wurtzite ZnO; r²SCAN+D3(BJ)-ATM; calculated maximum bandgap in the neighbourhood of the Fermi energy 1.248 eV; calculated E_LUMO − E_HOMO 1.248 eV [measured: band gap 3.2 eV (bulk)]
cubic Cs3CoF6 (Fm-3m, cubic); PBE (remark: not the ground state); largest on-site spin moment 3.003 μB
monoclinic ZrSn2S6 (C2/m, monoclinic); GLLB-SC; hole effective mass mh* harmonically averaged over directions 1.330 m_0
CdZnO2 (Cmmm); SevenNet-l3i5 (machine-learned potential); V/N 15.3 Å³/atom
rhombohedral MnNiTe2 (R-3m, rhombohedral), (11-20) face, 5.7 Å thick layer; PBEsol; avg. NN distance rNN 2.571 Å; z_max − z_min of the slab's atomic positions 3.653 Å; min. internuclear distance 2.470 Å
TaVNb4N6 (P-62m); PET-MAD-S 1.6 (machine-learned potential); modulus of rigidity (Hill average) 204.9 GPa; E_Hill 490.4 GPa; C11 515.0 GPa; C12 138.0 GPa; C13 114.7 GPa; C33 670.0 GPa
cubic Ta3Ti (Fm-3m, cubic); PBE; DOS within ~0.4 eV of EF 1.593 states/eV per atom
cubic In4Sb3As (P-43m, cubic); PBEsol; bulk elastic modulus 45 GPa
Al3P2As (P3m1), Ge substituting for As, 1 in 4; PBE+D3(BJ) (remark: doubtful: the moment doesn't fit the electron count, so bands are partly filled on this k-mesh); net magnetic moment of the simulation cell (spin only) 0.555 μB; largest on-site spin moment 0.249 μB
TiGeO4 (P21/c), (001) surface, 4.9 Å film; CHGNet 0.3.0 (machine-learned potential) (remark: doubtful); E_surf 0.56 J/m^2
orthorhombic Hf2TiN3 (Immm, orthorhombic), (001) face, 4.7 Å thick layer; PBEsol; avg. NN distance rNN 2.142 Å; z_max − z_min of the slab's atomic positions 2.946 Å; min. internuclear distance 2.136 Å
trigonal MoWSSe3 (P3m1, trigonal), neutral W vacancy defect, 24-site supercell; PBE+D3(BJ); average nearest-neighbor outward relaxation at the defect site -0.057 Å; greatest distance moved by any host atom 0.063 Å
D022 VPt3; PET-OMat-S (machine-learned potential); heat of formation -0.46 eV per atom [measured: formation enthalpy -110 kJ/mol (direct synthesis calorimetry at 1473 K)]
triclinic TaW2MoS8 (P1, triclinic); PBE+D3(BJ); formation energy referenced to the Cm phases of W3MoS8 and Ta3MoS8 -1.388 meV atom⁻¹
Ca3PbF8 (P4/mmm), neutral F interstitial, 24-atom cell, from the pure elements; PBE; E_f -0.32 eV
trigonal SnSi3 (P3m1, trigonal); HSE06; calculated maximum bandgap in the neighbourhood of the Fermi energy 0.651 eV; calculated E_LUMO − E_HOMO 0.651 eV
CaCl2-type CaBr2 (Pnnm), (001) surface, 4.3 Å film; PET-MAD-S 1.6 (machine-learned potential); E_surf 0.27 J/m^2
trigonal Ga2AlN3 (P3m1, trigonal), (11-20) face, 9.5 Å thick layer; SevenNet-l3i5 (machine-learned potential); E_surf 1.86 J/m^2
monoclinic GaAl5 (C2/m, monoclinic), (100) face, 18.1 Å thick layer; PBE (remark: doubtful: it includes the strain energy of another functional's geometry); E_surf 0.98 J/m^2
Hf4Zr2C5N (Cm); PET-OMat-S (machine-learned potential); bulk elastic modulus 232 GPa
tetragonal YVRu2 (P4/mmm, tetragonal), (110) face, 6.5 Å thick layer; PBE; calculated E_gap 0.00 eV
hexagonal WMo3N4 (P-6m2, hexagonal); vdW-DF-C09; DOS within ~0.4 eV of EF 0.424 states/eV per atom
rhombohedral WS2, two-dimensional (2D) nanosheet, 1 layer thick; rVV10; E_vac − E_CBM 3.87 eV
tetragonal LaRu2P2 (I4/mmm, tetragonal), substitutional Te on the P site, 1 of 10 replaced; PBEsol; DOS within ~0.4 eV of EF 0.500 states/eV per atom